{"formula": "YAlCO", "sg": "R-3m", "xc": "vdW-DF-C09", "hole mass (harmonic mean over directions) [m_e]": 0.397}
{"formula": "C₆H₄N₂O", "sg": "P2₁/c", "case": "pressurized to 2 GPa", "xc": "r2SCAN+D4", "remark": "doubtful", "hole mass (harmonic mean over directions) [m_e]": 3.457}
{"formula": "C₄H₂₀Cl₆Ir₂O₆", "sg": "P-1", "xc": "rVV10", "remark": "doubtful", "hole mass (harmonic mean over directions) [m_e]": 8.415}
{"formula": "O₄PtSn", "sg": "I4₁md", "xc": "GGA-PBEsol", "hole mass (harmonic mean over directions) [m_e]": 2.016}
{"formula": "Ca₂F₂Te", "sg": "P-3m1", "case": "under biaxial strain of -1.5% in the (11-20) plane, other dimensions fixed", "xc": "r²SCAN", "remark": "doubtful", "hole mass (harmonic mean over directions) [m_e]": 0.621}
{"formula": "wurtzite indium phosphide", "case": "applied [0001]–[1-100] shear of +0.75%", "experiment": "InP (P63mc): hole mass = 0.25 m_e (nanostructure, in the basal plane, magneto-photoluminescence up to 29 T)", "xc": "r2SCAN+D3(BJ)", "hole mass (harmonic mean over directions) [m_e]": 0.207}
{"formula": "O₂RbY", "sg": "R-3m", "case": "applied [11-20]–[1-100] shear of +3.38%", "xc": "GGA-PBEsol", "remark": "doubtful", "hole mass (harmonic mean over directions) [m_e]": 1.040}
{"formula": "Hf₃O₁₀Sr₄", "sg": "I4/mmm", "case": "pressurized to 10 GPa", "xc": "TASK", "hole mass (harmonic mean over directions) [m_e]": 1.380}